Computed values

When ordered ZnS0.75Se0.25 (Cm) is calculated with HSE06 hybrid DFT, the computed width of the largest electronic gap close to EF is 2.824 eV and the computed E_LUMO − E_HOMO is 2.824 eV.
When Se2TeZn3 (I-4m2) is calculated with DFT (PBEsol), the computed width of the largest electronic gap close to EF is 0.990 eV and the computed E_LUMO − E_HOMO is 0.990 eV.
We ran DFT (PBEsol) on X1-Lu2O5Si and found that its computed width of the largest electronic gap close to EF is 4.464 eV and its computed E_LUMO − E_HOMO is 4.464 eV. In experiments on Lu2O5Si (C2/c), the optical gap is 6.6 eV (8 K).
We ran PBEsol0 on Cu2HgSnTe4 (I-42m) and found that its computed width of the largest electronic gap close to EF is 1.159 eV and its computed E_LUMO − E_HOMO is 1.159 eV.
We ran HSE06+D3(BJ) on Te substituting for Se in AgSe2NbO7 (Cmcm) (1 in 8) and found that its computed width of the largest electronic gap close to EF is 2.894 eV and its computed E_LUMO − E_HOMO is 2.894 eV. In experiments on undoped AgSe2NbO7 (Cmcm), the band gap is 3.12 eV (powder, 295 K, diffuse reflectance).
When ordered Sc0.5In0.5N (P1) is calculated with HSE06 hybrid DFT, the computed width of the largest electronic gap close to EF is 2.781 eV and the computed E_LUMO − E_HOMO is 2.781 eV.
We ran LC-ωPBE on the neutral point defect V_{Al} (site 2 of 2) in ordered Sc0.4In0.2Al0.4N (Imm2) (50-atom cell) (remark: doubtful) and found that its computed width of the largest electronic gap close to EF is 4.277 eV.
When the neutral point defect V_{O} in Ba2IrO4 (P4/mmm) (28-atom cell) is calculated with r2SCAN meta-GGA (remark: not the ground state), the computed width of the largest electronic gap close to EF is 0.212 eV. As measured, Ba2IrO4 (I4/mmm) has a band gap of 0.11 eV (film, 295 K, optical absorption edge).